Computed values

Task: estimate the DFT (PBEsol) result for BaSrBi6 [P4/mmm] (-3% uniaxial strain along [100]).
Answer: unit-cell edge length c 10.31 Å, density ρ 9.668 g/cc, average nearest-neighbor distance 3.505 Å, minimum first-shell coordination distance d$_{min}$ of Sr 3.494 Å, maximum first-shell Sr–neighbour separation r$_{max}$ 3.588 Å and mean strain normal to the load axis 1.311 %

Task: estimate the rVV10 result for HgGeSe$_2$ [P$\bar{6}$m2].
Answer: calculated E$_{gap}$ 0.00 eV

Task: estimate the PET-OMAD-S (machine-learned potential) result for a sheet of WSe2 (remark: without LO-TO splitting).
Answer: maximum zone-center phonon frequency (no LO-TO splitting) 306 1/cm

Task: estimate the r2SCAN meta-GGA result for Sn$_3$SiGe$_4$ [R3].
Answer: electronic DOS in a window of about ±0.2 eV centered on the Fermi energy 0.286 states/eV per atom

Task: estimate the MS2 result for PbAu$_2$ZrSe$_4$ [Imm2] (remark: doubtful: it includes the strain energy of another functional's geometry).
Answer: ΔE$_f$ -0.32 eV per atom

Task: estimate the r2SCAN meta-GGA result for Pt [Fm$\bar{3}$m].
Answer: bulk elastic modulus 273 GPa
As measured, it has a bulk modulus of 278.3 GPa (300 K).

Q: What does AM05 give for tetragonal CsO$_2$ (+2% biaxial strain parallel to (001))?
A: The atomic volume is 24.3 Å^3/atom.
Experiment gives unstrained CsO2 (I4/mmm) a volume of 24.55 Å³/atom (diffraction).

Task: estimate the PBE+U result for Ag3NiF6 [Fm-3m].
Answer: atomic volume 14.5 Å^3/atom

Q: What does LDA (VWN) give for LaMnPd [Imma] (on the lattice of LaMnCo)?
A: The magnetization M is 0.90 μ_B/atom.

Q: What does DFT (PBE) give for TiCo [Pm$\bar{3}$m]?
A: The electronic DOS in a window of about ±0.2 eV centered on the Fermi energy is 0.944 states/eV per atom, the Fermi velocity averaged over the Fermi surface is 3.377 10⁵ m/s and the largest local spin magnetic moment μ$_{spin}$ is 0.844 μB.

Q: What does PET-OMAD-S+D3(BJ) (machine-learned potential) give for GeSi5N8 [Pm] (+1.12% shear strain between [001] and [010])?
A: The elastic strain energy is 0.353 meV/atom and the σ$_{shear}$ is 0.927 GPa.

Q: What does rev-vdW-DF2 give for AgCuAl$_2$ [P2/m] (+1.2% biaxial strain parallel to (001))?
A: The atomic volume is 15.3 Å^3/atom.